Simulation summary

orthorhombic AlGa<sub>2</sub>N<sub>3</sub> [Imm2, #44]
functional: PBEsol
calculated max. energy gap near E<sub>F</sub>: 2.413 eV
calculated gap between the highest occupied and lowest unoccupied levels: 2.413 eV
experiment: AlGa2N3 (alloy, P63mc): band gap 4.09 eV (film, photoluminescence peak)

Ga2Ge2O7 [C2/c]
functional: LDA
remark: doubtful: it includes the strain energy of another functional's geometry
ΔE<sub>f</sub>: -1.92 eV/atom

(100)-oriented orthorhombic NiGe surface, 10.6 Å film
functional: PW91
remark: doubtful: it includes the strain energy of another functional's geometry
surface energy: 1.63 J/m²

W<sub>2</sub>Re, thin film exposing the (001) face, about 13 Å thick ({110} on the underlying cubic axes)
functional: WC
N(E<sub>F</sub>): 0.897 states/eV per atom

tetragonal Ru<sub>2</sub>Co<sub>3</sub>Si<sub>5</sub> [P4/mmm, #123]
functional: r²SCAN+rVV10
density of states within about 0.4 eV of the Fermi energy: 0.487 states/eV per atom

GaAlNAs [P3m1]
functional: PBEsol+D3
density of states within about 0.2 eV of the Fermi energy: 0.137 states/eV per atom

monoclinic NbWSn<sub>2</sub>S<sub>8</sub> [Cm, #8]
functional: PBE+D3(BJ)
ΔE<sub>f</sub>: -0.53 eV/atom

η2-AlCu
functional: EAM (force field)
volume: 13.4 Å³/atom
experiment: volume 14.03 Å³/atom (diffraction)

chalcopyrite MgSiN<sub>2</sub>, neutral nitrogen self-interstitial (N<sub>i</sub>), 32-atom cell
functional: r2SCAN
total spin moment per cell: 1 μB

monoclinic TeSe [P2, #3]
functional: PBE+D3(BJ)
remark: doubtful
mixing enthalpy (reference states: Te and Se, both in space group P3121): 14.77 meV/atom

monoclinic ZrSnS<sub>2</sub>Se<sub>2</sub> [Cm, #8], two-dimensional crystal, 2 layers
functional: PBE+D3(BJ)
density of states within about 0.2 eV of the Fermi energy: 0.154 states/eV per atom

orthorhombic Hf<sub>2</sub>TiCN<sub>2</sub> [Imm2, #44], neutral titanium antisite on the hafnium site (Ti<sub>Hf</sub>) (site 2 of 2), 30-atom cell
functional: PBE
density of states within about 0.4 eV of the Fermi energy: 0.321 states/eV per atom

monoclinic SnGe<sub>2</sub>SiO<sub>8</sub> [P2, #3]
functional: PBE
ΔE<sub>f</sub>: -1.74 eV/atom

orthorhombic tridymite (SiO<sub>2</sub>) [C222<sub>1</sub>, #20], silicon-site gallium (Ga<sub>Si</sub>), 1 in 12
functional: PBEsol
total spin moment per cell: 1 μB
maximum local spin moment: 0.131 μB

monoclinic TiSiN<sub>2</sub>O [P2<sub>1</sub>, #4]
functional: MACE-MPA-0 (machine-learned potential)
isotropic shear modulus μ (Hill approximation): 32.29 GPa
Young's modulus (Voigt–Reuss–Hill average): 83.64 GPa
Hill-averaged Poisson ratio: 0.295

NbWSe2Te2 [P-6m2], neutral Cu interstitial, 24-atom cell
functional: r2SCAN
remark: doubtful
density of states within about 0.4 eV of the Fermi energy: 0.319 states/eV per atom

rhombohedral ordered Si<sub>0.5</sub>Ge<sub>2.5</sub>N<sub>4</sub> [R-3m, #166], neutral nitrogen vacancy (V<sub>N</sub>) (next to 3 Ge and 1 Si), 28-atom cell
functional: PBEsol
mean outward displacement of first-shell atoms from the defect site: -0.005 Å
max. displacement of host atoms: 0.162 Å

tetragonal Ba<sub>2</sub>HfZrO<sub>6</sub> [P4/mmm, #123], neutral oxygen vacancy (V<sub>O</sub>) (next to 2 Hf), 30-atom cell, from the pure elements
functional: PBE
remark: doubtful: it includes the strain energy of another functional's geometry
formation enthalpy: 6.73 eV

Ag5InSnSb [Pmm2]
functional: PBEsol
density of states within about 0.4 eV of the Fermi energy: 0.301 states/eV per atom

orthorhombic WO<sub>2</sub>Cl<sub>2</sub> [Pmc2<sub>1</sub>, #26], two-dimensional crystal, 1 layer
functional: HSE06@PBE
calculated lowest direct band-gap energy E<sub>dir</sub>: 3.365 eV
experiment: bulk WO2Cl2 (Cc): band gap 2.8 eV (UV-vis diffuse reflectance)

(11-20)-oriented anti-CdCl2-type Cs<sub>2</sub>O surface [R-3m, #166], 18.6 Å film
functional: PBEsol+D3(BJ)
valence band maximum below the vacuum level: 2.23 eV

(0001)-oriented C40 NbSi<sub>2</sub> surface, 11.0 Å film
functional: r2SCAN
remark: doubtful: it includes the strain energy of another functional's geometry
surface energy: 2.41 J/m²

(010)-oriented monoclinic Mg<sub>2</sub>ZnO<sub>3</sub> surface [C2/m, #12], 13.6 Å film
functional: PBE
surface energy: 1.77 J/m²

monoclinic GeSi<sub>2</sub>N<sub>4</sub> [P2<sub>1</sub>/m, #11], neutral nitrogen vacancy (V<sub>N</sub>) (site 1 of 4), 28-atom cell
functional: HSE06
calculated max. energy gap near E<sub>F</sub>: 2.171 eV
calculated gap between the highest occupied and lowest unoccupied levels: 0.000 eV

monoclinic Ga<sub>2</sub>AlAs<sub>2</sub>N [Pm, #6]
functional: PET-OMat-S (machine-learned potential)
volume: 18.7 Å³/atom

monoclinic PtPdNi<sub>2</sub>Si<sub>4</sub> [Pm, #6], platinum-site cobalt (Co<sub>Pt</sub>), 1 in 4
functional: PBE
lattice parameter along the a axis: 5.377 Å
lattice constant b: 3.448 Å
c: 5.851 Å
average distance from the dopant site to its 10 nearest neighbors: 2.511 Å
ΔV<sub>atom</sub>/V<sub>atom</sub>: -1.729 %

(11-20)-oriented rhombohedral LiGaAsI surface [R3m, #160], 6.2 Å film
functional: PBE
surface energy: 0.36 J/m²

monoclinic Ti<sub>2</sub>Sn<sub>3</sub>Se<sub>10</sub> [C2/m, #12]
functional: r²SCAN+rVV10
remark: doubtful: it includes the strain energy of another functional's geometry
ΔE<sub>f</sub>: -0.73 eV/atom

orthorhombic TiVCo<sub>2</sub>Si<sub>2</sub> [Pmn2<sub>1</sub>, #31]
functional: MACE-MPA-0 (machine-learned potential)
isotropic shear modulus μ (Hill approximation): 88.11 GPa
Young's modulus (Voigt–Reuss–Hill average): 229.2 GPa

SnSi5 [P3m1], (11-20) surface, 8.0 Å film, hydrogen-capped
functional: PBEsol
remark: doubtful: it includes the strain energy of another functional's geometry
surface energy referenced to the bulk and molecular H<sub>2</sub>: 0.110 J/m²

Fe3CoNi2 [Pmmm], Ga substituting for Ni, 1 in 12
functional: r2SCAN
density of states within about 0.4 eV of the Fermi energy: 0.761 states/eV per atom
spin polarisation near the Fermi level: -63.70 %
total spin moment per cell: 68.32 μB
maximum local spin moment: 2.948 μB

(100)-oriented monoclinic ordered Ge<sub>0.8</sub>Si<sub>0.2</sub> surface [C2/m, #12], 5.7 Å film, hydrogen-capped
functional: PBE
remark: doubtful: it includes the strain energy of another functional's geometry
surface energy referenced to the bulk and molecular H<sub>2</sub>: 0.410 J/m²